DFT results

[HSE06+D3] monoclinic ordered SnS₁.₂Se₀.₈ in C2/m, No. 12, sheet, 1 layer: theoretical minimum direct energy gap = 1.877 eV [expt.: bulk SnS1.2Se0.8 (alloy, P-3m1): band gap 1.71 eV (300 K, piezoreflectance)]
[HSE06 hybrid DFT] rhombohedral Sc₄Pd₂AgIn in R3̄m, No. 166, (101̄0) surface plane, 6.8 Å film (remark: doubtful: it includes the strain energy of another functional's geometry): E_surf = 1.31 J/m2
[r2SCAN meta-GGA] 4Hb-tantalum(IV) sulfide in P6₃/mmc, No. 194, Cl_S defect (site 1 of 2), 1 in 24: near-Fermi-level density of states (DOS, window half-width ≈ 0.4 eV) = 0.534 states/eV per atom
[r2SCAN meta-GGA] HfZr2MoC4 in R3m: near-Fermi-level density of states (DOS, window half-width ≈ 0.4 eV) = 0.233 states/eV per atom